Simulation summary

formula & space group & case & functional & remark & result & experimental value \\
\hline
SrZnOTe & P63mc & carriers: holes & full matrix elements in PBEsol, on HSE06's bands & - & full-matrix-element hole mobility 78 cm2/V·s & - \\
InP & - & - & HSE06+D3 & - & calculated minimum vertical gap between the valence and conduction bands 1.59 eV; ρ_calc 4.89 g/cm3; energy relative to the most stable decomposition products -197 meV atom⁻¹ & band gap = 1.35 eV (cubic (-43m)), density = 4.8 g/cm³ (zincblende) \\
ScMg11 & P-62m & NSP calculation & DFT (r2SCAN) & - & atomic volume 22.8 Å³ per atom & - \\
Ho2NiGe6 & Cmce & NSP calculation & DFT (r2SCAN) & - & atomic volume 18.6 Å³ per atom & - \\
CuGa & P-6m2 & - & G0W0 from r²SCAN & - & G0W0 electron lifetime at 2 eV 15.6 fs; inelastic mean free path (IMFP) of 2 eV electrons from G₀W₀ 22.7 nm; inelastic mean free path (IMFP) of 5 eV electrons from G₀W₀ 5.7 nm; τh at 2 eV (G₀W₀) 18.7 fs; inelastic mean free path (IMFP) of 2 eV holes from G₀W₀ 14.0 nm & - \\
Ga11Ti2V11O48 & P1 & gap: HSE06, wavelength: 193, period: 100, width: 28, height: 150 & r²SCAN with the gap of HSE06, with independent particles & - & refractive index n of the film at 193 nm 2.21; k_film(193 nm) 1.17 & - \\
cubic Y2O3 & Ia-3 & no spin & vdW-DF-cx & - & atomic volume 14.8 Å³ per atom & Y2O3 (Ia-3): volume = 14.89 Å³/atom (diffraction) \\
PtTiO4 & Cmmm & temperature: 300, mass of: Pt, mass: 47.9 & Boltzmann equation in r²SCAN+U, with Pt's mass set to 47.9 & - & r2SCAN+U Boltzmann-transport lattice thermal conductivity κ_lat at 300 K, averaged over x, y and z, with the mass of one element artificially changed 25.79 W/mK; maximum directional κ_lat at T = 300 K from the phonon BTE with r²SCAN+U force constants and an artificial mass for one element 42.59 W/mK; lattice thermal conductivity along the least conductive direction at 300 K (BTE, r2SCAN+U, atomic mass of one element modified) 16.66 W/mK; ratio of highest to lowest directional lattice thermal conductivity at 300 K from the Boltzmann transport equation with r2SCAN+U and a modified atomic mass for one element 2.56; mean lattice thermal conductivity κl at 300 K with all elements monoisotopic and one assigned a different mass (Boltzmann transport, r2SCAN with a Hubbard U) 26.05 W/mK; mean relative phonon linewidth at 300 K (BTE, r2SCAN+U, one element's mass changed) 1.68 % & - \\
Be2Al3BS8 & P-4 & - & hybrid DFT (HSE06) & - & calculated E_gap 3.63 eV & - \\
WC-type TaC & - & - & DFT (r2SCAN) & - & largest site-resolved magnetic moment 0.26 Bohr magnetons; magnetisation μ0M 0.33 T; magnitude of the spin polarisation of the Fermi-level density of states 10 % & - \\
B31 NiSi & - & - & phonons alone in r²SCAN, at 300 K & - & electron mean free path λ at 300 K (r2SCAN) 14.4 nm & - \\
Cu2MgGeO4 & P2/m & temperature: 300 & DFT (r2SCAN) & - & lattice thermal conductivity along the most conductive direction at 300 K (BTE, r2SCAN) 39.27 W/mK; mean κ_lat at 300 K with no phonon–isotope scattering (r2SCAN phonon BTE) 24.45 W/mK; four-phonon scattering fraction for heat-carrying modes at 300 K from the Boltzmann transport equation with r2SCAN 13.7 %; κ-weighted median phonon MFP (r2SCAN, BTE, 300 K) 97.2 nm; aa component of the lattice thermal conductivity tensor at 300 K (BTE with r2SCAN force constants) 13.84 W/mK; lattice thermal conductivity along the b axis at 300 K (BTE, r2SCAN) 18.25 W/mK & - \\
PtAuTe4 & C2/m & (40-1) surface & r²SCAN+rVV10 & - & surface formation energy 0.51 J m⁻² & - \\
Lu3BiTi4O14 & R-3m & - & r²SCAN+U & - & ρ_calc 7.43 g/cm3; energy relative to the most stable decomposition products 25 meV atom⁻¹ & - \\
ordered Mg0.25Hg0.25Zn0.5Se & I-42m & - & r²SCAN+rVV10 & - & ρ_calc 5.62 g/cm3; energy relative to the most stable decomposition products 29 meV atom⁻¹; cohesive energy Ec 2.91 eV atom⁻¹ & - \\
MgInN2 & I-42d & - & r²SCAN+rVV10 & - & largest site-resolved magnetic moment 0.44 Bohr magnetons; magnetisation μ0M 0.20 T; magnitude of the spin polarisation of the Fermi-level density of states 100 %; ferromagnetic stabilization energy relative to the lowest competing magnetic order 16 meV per magnetic atom & - \\
K2Ba6Cd7Sn9Ge30 & R3 & - & hybrid DFT (HSE06) & - & calculated minimum vertical gap between the valence and conduction bands 0.69 eV & - \\
Ca3ZnO & Pm-3m & - & DFT (r2SCAN) & - & incompressibility 52 GPa & - \\
MgWMoN4 & R3m & - & DFT (r2SCAN) & - & magnetic moment 0.00 μB/atom & - \\
SrMg3Ag2 & P6/mmm & - & r²SCAN, for the best-conducting or the mean polarisation & - & lowest plasmon energy (best-conducting or mean polarization) 9.12 eV & - \\
LaPd2Cd3 & P6/mmm & (21-30) surface & DFT (PBEsol) & - & surface formation energy 0.99 J m⁻² & - \\
Cs12BaSn5I12 & P3m1 & wavelength: 555, thickness: 200 & r²SCAN, for the best-conducting or the mean polarisation & above a zero of ε1 at 1.88 eV that is too damped to count & lowest plasmon energy (best-conducting or mean polarization) 9.31 eV & - \\
Ca2AlTaO6 & P21/c & - & DFT (r2SCAN) & - & incompressibility 192 GPa & - \\
ZrGa2 & Cmmm & - & DFT (r2SCAN) & - & E_f -0.62 eV atom⁻¹ & - \\